First-principles data

GeGaSbTe4 in R3m by rVV10 -> mean atomic volume 30 Å³ per atom
AgTlTe (silver thallium telluride) in No. 62 by PBEsol -> mean atomic volume 27 Å³ per atom; vs experiment: volume 27.44 Å³/atom (diffraction)
hcp Zn by PBEsol -> mean atomic volume 14 Å³ per atom; vs experiment: volume 15.21 Å³/atom (diffraction)
alpha-quartz GeO2 in No. 152 by rigid-ion Morse (force field) -> mean atomic volume 17 Å³ per atom; vs experiment: volume 13.54 Å³/atom (298 K, diffraction)
CsPbBr3 in Pnma by MACE-MPA-0 (machine-learned potential) -> mean atomic volume 41 Å³ per atom; vs experiment: volume 39.83 Å³/atom (diffraction)
CoFe intermetallic in No. 74 by EAM (force field) -> mean atomic volume 11 Å³ per atom; vs experiment: CoFe (Pm-3m): volume 11.66 Å³/atom (diffraction)
KNaHCl in No. 119 by PBEsol -> mean atomic volume 23 Å³ per atom
ordered W0.4Mo0.6 in No. 12 by PBEsol -> mean atomic volume 15 Å³ per atom
Li2CS3 in No. 15 by PBE -> mean atomic volume 21 Å³ per atom
Ti3GeN4O2 in No. 1 by PBEsol -> mean atomic volume 16 Å³ per atom
antifluorite Li2S in No. 225 by MS2 -> mean atomic volume 15 Å³ per atom; vs experiment: volume 15.62 Å³/atom (diffraction)
Al2Cu intermetallic in No. 164 by EAM (force field) (remark: doubtful: it relaxed to a cell whose proportions differ from the given one's by over 8%) -> mean atomic volume 15 Å³ per atom; vs experiment: Al2Cu (I4/mcm): volume 14.96 Å³/atom (diffraction)